## hcp Ti
PET-OMAD-S (machine-learned potential) results
cell volume per atom: 16.7 Å3/atom
observed: volume 17.66 Å³/atom (diffraction)

## hexagonal HCdOCl (#186)
r²SCAN+D3(BJ) results
remark: doubtful
reciprocal of the direction-averaged inverse hole effective mass: 1.739 m0

## WSeTe, sheet
rev-vdW-DF2 results
remark: doubtful
conduction band minimum below the vacuum level: 3.40 eV

## TiMoS4 (P-6m2)
LDA results
calculated bandgap: 0.00 eV

## WSTe, freestanding sheet, 2L, parallel, top-layer S over bottom-layer W
PET-OMat-S+D3(BJ) (machine-learned potential) results
binding energy per unit area between the two layers: 0.590 J m⁻²

## trigonal ordered AlAs0.5P0.5 (#156), periodic 4/4 multilayer
r²SCAN results
cell volume per atom: 21.7 Å3/atom

## trigonal Hf2Mo2CN3 (#156)
r²SCAN results
remark: doubtful
density of states within about 0.4 eV of the Fermi energy: 0.601 states/eV per atom

## hexagonal PdAu (#187)
LDA results
formation energy: -0.03 eV per atom

## CoBr2, freestanding sheet, bilayer, 0° twist, Br atop Br
HSEsol results
remark: doubtful: the run may have ended in a false, metastable or unconverged electronic or spin state
conduction band minimum below the vacuum level: 4.08 eV

## cubic BaTiO3 (#221)
GW (G0W0@PBE) results
calculated bandgap: 3.05 eV
observed: band gap 3.41 eV (thermal gap from high-temperature equilibrium conductivity (above 600 C), conductivity minimum vs PO2)

## Fe2Co3Ni3 (P-4m2)
PET-OMat-S (machine-learned potential) results
formation energy: -0.04 eV per atom

## SnS2, freestanding sheet, 2L, parallel, top-layer S over bottom-layer Sn
HSEsol results
calculated bandgap: 2.07 eV

## tetragonal Mg3Sb2As2P2 (#111), periodic 2/2 multilayer
PET-OMAD-S (machine-learned potential) results
arithmetic mean of the Voigt and Reuss shear moduli: 5.57 GPa
Hill Young's modulus EH: 16.11 GPa
ν_VRH: 0.446
polycrystalline longitudinal sound velocity: 3.918 km s⁻¹
transverse elastic wave velocity in the polycrystal: 1.226 km s⁻¹
θD^el: 139.8 K

## HfTiH4 (P4/nmm), 2 + 2 superlattice
PBEsol results
mass density: 8.254 g/cm3
⟨dNN⟩: 1.951 Å
a: 3.301 Å
unit-cell parameter c: 8.507 Å
mean bond length at the Ti site for 8-fold coordination: 1.924 Å
mean bond length at the Hf site for 8-fold coordination: 2.005 Å

## orthorhombic Co2NiPtGe2Si2 (#25), periodic 1/1 multilayer
PET-OMat-S (machine-learned potential) results
remark: doubtful
cell volume per atom: 13.1 Å3/atom

## monoclinic SnGe3Se2S2 (#6), periodic 2/2 multilayer
PBEsol results
cell volume per atom: 22.0 Å3/atom